1. W₄NbC₅ (Amm2): PET-OMAD-S (machine-learned potential) mean atomic volume 10.5 Å³ per atom
2. In₂Ga₄PAs₅ (Pmm2), -2.4% strain applied along the [001] axis: LDA energy relative to the unstrained structure 3.035 meV/atom, uniaxial tensile stress (negative in compression) -1.674 GPa
3. ScPdAs (F-43m): WC reciprocal of the direction-averaged inverse hole effective mass 0.209 m_0, modulus of rigidity (Hill average) 42.59 GPa, VRH-averaged elastic modulus E 114.2 GPa, single-crystal elastic constant C11 154.3 GPa, single-crystal elastic constant C12 102.5 GPa
4. wurtzite magnesium selenide (P6₃mc), (0001)-plane biaxial strain: -1%: r2SCAN+D3(BJ)-ATM (remark: without LO-TO splitting) top zone-centre optical mode 307 1/cm
5. NbPtCu₄ (F-43m): HSE06 polycrystalline Poisson's ratio ν (Hill average) 0.297, polycrystalline longitudinal sound velocity 5.200 km s⁻¹, isotropic aggregate VS 2.793 km s⁻¹, Debye temperature (elastic) 395.1 K
6. Ag₂CuVTe₄ (P-42m): PBEsol incompressibility 25 GPa
7. Mg₄S₂SeTe (Amm2): r2SCAN+SOC mean atomic volume 26.1 Å³ per atom
8. TaIrGe (P-6m2): r2SCAN density 16.09 g/cm^3, avg. NN distance rNN 2.612 Å, lattice parameter a 4.308 Å, lattice parameter c 2.862 Å, Ta-site bond length averaged over the 14 nearest neighbours 2.868 Å
9. Ti₃B₄ (Immm): PET-OMAD-S (machine-learned potential) E_f -1.00 eV/atom
10. Mg₂RuInGa₂ (C2/m): HSE06 incompressibility 90 GPa
11. B1 indium(III) nitride, (110)-plane biaxial strain: -0.8%: r2SCAN (remark: without LO-TO splitting) top zone-centre optical mode 311 1/cm; vs measured: InN (F-43m): highest zone-centre phonon 457 cm⁻¹ (film, Raman scattering)
12. L12-ordered PtFe₃: HSE06 net magnetic moment μ 2.46 μB per atom; vs measured: saturation moment per atom 2.24 μB (Cu3Au type, 0 K, ordered state)